{"compound": "ordered WSe0.5Te1.5", "space_group": "#156", "system": "P3m1-type order, 20% pairs of dissimilar atoms", "method": "optB88-vdW", "theoretical band gap [eV]": 0.6}
{"compound": "ZnSO4", "space_group": "I-4", "measured": "ZnSO4 (Pnma): volume = 11.55 Å³/atom (diffraction)", "method": "DFT-PBE", "volume [Å³/atom]": 16}
{"compound": "ordered PbZr0.5Ti0.5O3", "space_group": "#123", "measured": "PbZr0.5Ti0.5O3 (alloy): shear modulus = 30 GPa (ceramic, sample possibly porous)", "method": "DFT-PBEsol", "hole mass (harmonic mean over directions) [m_e]": 0.431, "shear modulus (Hill average) [GPa]": 89.30, "Young's modulus (Hill average) [GPa]": 229.7, "elastic constant C11 [GPa]": 297.6, "elastic constant C12 [GPa]": 136.8}
{"compound": "zinc-blende carborundum", "measured": "formation enthalpy = -65.3 kJ/mol (cubic, beta, 298.15 K)", "method": "DFT-r2SCAN", "remark": "doubtful: it includes the strain energy of another functional's geometry", "energy of formation [eV/atom]": -0.4}
{"compound": "Tm5NiBi9", "space_group": "P4/n", "method": "DFT-PBE", "volume [Å³/atom]": 29}
{"compound": "SnHfO2S", "space_group": "#123", "system": "6 GPa", "method": "DFT-PBEsol", "volume [Å³/atom]": 16}
{"compound": "CuPt-ordered GaAlAs2", "space_group": "R3m", "system": "+3% uniaxial strain along [1-100], other dimensions held", "method": "DFT-PBE", "energy relative to the unstrained cell [meV/atom]": 7.934, "uniaxial stress, positive in tension [GPa]": 3.509}
{"compound": "SnGeSe2", "space_group": "Pmc21", "system": "-1.5% biaxial strain in the (001) plane", "method": "rev-vdW-DF2", "lattice constant a [Å]": 3.970, "lattice constant b [Å]": 4.381, "lattice constant c [Å]": 11.37, "density [g/cm³]": 5.867, "mean distance to the nearest neighbour [Å]": 2.631, "shortest distance from Se to its first shell of neighbours [Å]": 2.553}
{"compound": "ordered GaSb0.25As0.75", "space_group": "#215", "system": "cell parameters taken from In4SbAs3", "method": "GFN1-xTB (tight binding)", "bulk modulus [GPa]": 25}
{"compound": "gamma′-Ni3Al", "space_group": "Pm-3m", "system": "+0.8% uniaxial strain along [001]", "method": "MEAM (force field)", "volume [Å³/atom]": 11}
{"compound": "TaMoSe3Te", "space_group": "#156", "method": "r2SCAN+rVV10", "volume [Å³/atom]": 23}
{"compound": "NaLaZr2O6", "space_group": "#225", "method": "rSCAN", "volume [Å³/atom]": 14}
{"compound": "ordered Mg0.75Zn0.25O", "space_group": "#160", "method": "rigid-ion Morse (force field)", "volume [Å³/atom]": 9}
{"compound": "Pb3HfTi2O9", "space_group": "#6", "method": "DFT-PBEsol", "theoretical smallest direct gap [eV]": 2.164}
{"compound": "RbFeGeO4", "space_group": "#62", "method": "PBE+U", "lattice constant a [Å]": 8.993, "lattice constant b [Å]": 5.830, "lattice constant c [Å]": 9.926}
{"compound": "SnPt2S6", "space_group": "#164", "method": "PBE+D3(BJ)", "volume [Å³/atom]": 19}